Calculated properties

Calculations on GdFe4Al8 (I4/mmm) with PBE+U yield a largest local spin magnetic moment μ_spin of 6.960 μ_B. Calculations on Cr₅V₃ (P4/mmm) (under biaxial strain of -1% in the (110) plane) with r2SCAN meta-GGA yield an ε_zz (z normal to the (110) plane) of 1.038 %. Calculations on SrTiF6 (Fm-3m) with r2SCAN meta-GGA yield an a of 8.581 Å, a density of 2.623 g/cm^3 and an average distance from each atom to its closest neighbor of 1.943 Å. With MS1, we obtain for Al₃As₃GaSb (P3m1) a ΔE_f of -0.41 eV/atom. With rVV10, we obtain for face-centered cubic Ar (at 4 GPa) a volume per atom of 25.5 A^3/atom. With DFT (PBEsol), we obtain for HgS₃TeZn₃ (R3m) (under biaxial strain of -1.6% in the (0001) plane) a volume per atom of 22.1 A^3/atom. Calculations on C₆Cs₂KN₆Ru (Fm3̄m) with PBEsol+DMFT yield a largest persistent d-electron local moment in the paramagnet of 0.768 μ_B and a largest instantaneous d-shell magnetic moment of 1.523 μ_B. Calculations on Ge₃STe₂ (Cm) with r2SCAN meta-GGA yield a bulk modulus of 31 GPa. With DFT (PBEsol), we obtain for PdHgIn4 (P4/mmm) a ΔE_f of -0.21 eV/atom. With PET-OMat-S (machine-learned potential), we obtain for Al₇CoCu₆ (P2/m) (under biaxial strain of +0.75% in the (001) plane) a volume per atom of 13.0 A^3/atom. Experimentally, unstrained AsGa (F-43m) has a volume of 22.59 Å³/atom (diffraction). Calculations on wurtzite AsGa (under biaxial strain of +1.5% in the (112̄0) plane) with DFT-LDA yield a volume per atom of 23.0 A^3/atom. Calculations on CoNb₄Pt₃Si₄ (Pm) with r2SCAN meta-GGA yield a ΔE_f of -0.82 eV/atom. Calculations on Br₂ClRb₃ (P3̄m1) with SevenNet-l3i5 (machine-learned potential) yield a Hill shear modulus of 4.23 GPa, an E_Hill of 11.05 GPa, an elastic stiffness coefficient c11 of 14.40 GPa, an elastic stiffness coefficient c12 of 4.88 GPa, an elastic stiffness coefficient c13 of 8.62 GPa and an elastic stiffness coefficient c33 of 13.68 GPa. With DD-r²SCANH, we obtain for BiCl₆Cu₂Tl (R3̄) a calculated band gap of 4.07 eV. Calculations on NiO₄Zn₂ (Imma) (under biaxial strain of -1.5% in the (010) plane) with DFT (PBEsol) yield an energy difference ΔE with respect to the unstrained lattice of 4.744 meV per atom and an average in-plane stress (σ_xx + σ_yy)/2 (tensile > 0) of -4.363 GPa. Calculations on β-F₂Kr (P4₂/mnm) (at 8 GPa) with r²SCAN+D3(BJ) yield a frequency of the lowest Γ-point optical mode (negative values denote imaginary frequencies) of -49.33 cm^-1.